First-principles data

1. TaInS2 [P-6m2], +1.5% uniaxial strain along [1-100]: GGA-PBEsol calculated E_gap 0.0 eV
2. YLuAl2O6 [P-3m1], +1.6% biaxial strain in the (0001) plane, other dimensions held: GGA-PBE calculated E_gap 3.4 eV
3. corundum-type diindium trioxide: DFT-LDA calculated E_gap 1.1 eV [measured: band gap 3.0 eV (corundum type, approximate)]
4. wurtzite indium monophosphide [P63mc, No. 186]: HSE calculated E_gap 1.7 eV [measured: InP (P63mc): band gap 1.42 eV (nanostructure, 300 K, photoluminescence)]
5. Ga3AlO6 [Cm], -1% uniaxial strain along [010]: HSE06@PBE calculated E_gap 4.5 eV [measured: Al0.5Ga1.5O3 (alloy, monoclinic beta, C2/m): band gap 5.15 eV (film, XPS energy loss onset)]
6. IrPdSi2 [Pmn21, No. 31], (001) in-plane biaxial strain of +1.5%: GGA-PBEsol calculated E_gap 0.0 eV
7. β-antimony dioxide, -1.5% [100] uniaxial strain: HSE06@PBE calculated E_gap 3.4 eV [measured: unstrained SbO2 (phase not stated): optical gap 2.95 eV (UV spectroscopy)]
8. B2 cobalt monoaluminide, biaxially strained by +1% in the (001) plane, cell otherwise fixed: DFT-LDA calculated E_gap 0.0 eV [measured: unstrained CoAl (Pm-3m): band gap 0 eV (metallic, no gap)]
9. InAlO3 [P63/mmc, No. 194]: PBE+D3 calculated E_gap 2.1 eV
10. InGaAl2N4 [Pm, No. 6]: HSE06@PBE calculated E_gap 2.9 eV
11. HgZnSe2 [P3m1, No. 156], at 1 GPa: PBE0 calculated E_gap 1.4 eV
12. Ge5SiN8 [I-4, No. 82], shear strain of +2.25% between the [100] and [001] directions: GGA-PBE calculated E_gap 1.9 eV
13. α-quartz silicon(IV) oxide, (0001) in-plane biaxial strain of -1%: GLLB-SC calculated E_gap 9.7 eV [measured: unstrained SiO2 (quartz, P3121): band gap 9.0 eV (approximate)]
14. Ga2Al3P3As2 [Imm2, No. 44]: DFT-LDA calculated E_gap 1.4 eV
15. Si5C4Ge [R3m, No. 160]: rev-vdW-DF2 calculated E_gap 0.0 eV
16. HfTa2C3 [P21/m, No. 11]: LAK calculated E_gap 0.0 eV
17. rhombohedral cesium tribromogermanate [R3m, No. 160], (0001) in-plane biaxial strain of -2%: GGA-PBE calculated E_gap 1.5 eV
18. TaVN2 [P3m1, No. 156], -3% [0001] uniaxial strain: LDA (VWN) calculated E_gap 0.0 eV
19. Si3As3N [P63/m], -1.5% biaxial strain in the (0001) plane: HSE06@PBE calculated E_gap 0.7 eV
20. cadmium germanium diphosphide chalcopyrite: HSE06@PBE calculated E_gap 1.6 eV [measured: band gap 1.72 eV (chalcopyrite, 300 K, direct, undoped)]
21. Zr3TiO8 [Pm-3m, No. 221]: GGA-PBEsol calculated E_gap 1.7 eV
22. AlB2N3 [Cm, No. 8], +2% [001] uniaxial strain, lateral dimensions fixed: GGA-PBE calculated E_gap 2.7 eV
23. Cd5ZnSSe5 [Pm, No. 6], +1.2% [010] uniaxial strain: RPBE calculated E_gap 0.7 eV
24. HfTiGe2 [Cmmm, No. 65]: DFT-LDA calculated E_gap 0.0 eV
25. Co2AgPd [P2/m], spins ferromagnetic: GGA-PBEsol calculated E_gap 0.0 eV
26. Ag2BiO3 [Pc, No. 7], shear strain of +2.25% between the [100] and [010] directions: r²SCAN calculated E_gap 1.0 eV [measured: Ag2BiO3 (Pnn2): optical gap 1.25 eV (roughly, at an unstated temperature, by spectroscopic ellipsometry, on a polycrystal)]
27. Al2SeS [P3m1, No. 156]: PBE+D4 calculated E_gap 1.2 eV
28. WMo3S8 [Cm, No. 8], +1.5% [001] uniaxial strain: GFN1-xTB (tight binding) (remark: doubtful: it relaxed to a cell whose proportions differ from the given one's by over 8%) calculated E_gap 0.9 eV
29. Ta5NbP6 [P-6, No. 174]: GGA-PBE calculated E_gap 0.0 eV
30. Ru2BSb [P21, No. 4]: r²SCAN calculated E_gap 0.0 eV
31. sodium metaniobate [R3m, No. 160]: PW91 calculated E_gap 2.2 eV [measured: NaNbO3 (Pbcm): band gap 3.48 eV]
32. Cd5ZnS2Se4 [P3m1, No. 156]: PBE0@PBE calculated E_gap 2.3 eV